Q: What does HSE06 hybrid DFT give for Rb₆Si₂O₇ [P2₁/c]?
A: The theoretical band-gap energy is 4.84 eV.

Task: estimate the HSE06 hybrid DFT result for Rb₂BaSnTe₄ [I4̄2m].
Answer: theoretical band-gap energy 1.77 eV

Q: What does HSE06 hybrid DFT give for VSe₃ [P2₁/m]?
A: The theoretical band-gap energy is 0.75 eV.

In the lab, CuTi2S4 (Fd-3m) shows a band gap of 0 eV (spinel, metallic, no gap).
Q: What does HSE06 hybrid DFT give for thiospinel CuTi₂S₄?
A: The theoretical band-gap energy is 0.00 eV.

Q: What does r²SCAN+U give for KCeF₄ [Pnma]?
A: The theoretical band-gap energy is 1.95 eV.

Q: What does HSE06 hybrid DFT give for Sc₂ZnGe₂ [P4/mbm]?
A: The theoretical band-gap energy is 0.00 eV.

Task: estimate the r²SCAN+rVV10 result for C₁₄H₁₄CdN₂O₅S₂ [C2/c].
Answer: theoretical band-gap energy 3.31 eV

Q: What does r²SCAN+rVV10 give for ordered ZnI₁.₅Br₀.₅ [Pmm2]?
A: The theoretical band-gap energy is 2.67 eV.

Q: What does r2SCAN meta-GGA give for Cs₂NaRuOF₅ [I4mm]?
A: The theoretical band-gap energy is 1.63 eV.

In the lab, C18H14N2O2S2 (P21/c) shows an optical gap of 2.46 eV (diffuse reflectance).
Task: estimate the HSE06 hybrid DFT result for C₁₈H₁₄N₂O₂S₂ [P2₁/c].
Answer: theoretical band-gap energy 2.67 eV

Q: What does HSE06 hybrid DFT give for K₂SnSeS [P2₁/m]?
A: The theoretical band-gap energy is 1.87 eV.

Task: estimate the r2SCAN meta-GGA result for RaAu₂O₄ [I4₁/a].
Answer: theoretical band-gap energy 1.79 eV

Q: What does HSE06 hybrid DFT give for CuAs4S3Cl [Pbcm]?
A: The theoretical band-gap energy is 2.33 eV.

Task: estimate the r2SCAN meta-GGA result for CuAuGe [P4/nmm].
Answer: theoretical band-gap energy 0.00 eV

Q: What does HSE06 hybrid DFT give for LiTlSnTe₂ [C2/m]?
A: The theoretical band-gap energy is 0.82 eV.

Q: What does HSE06 hybrid DFT give for MgCoF₅ [Immm]?
A: The theoretical band-gap energy is 4.38 eV.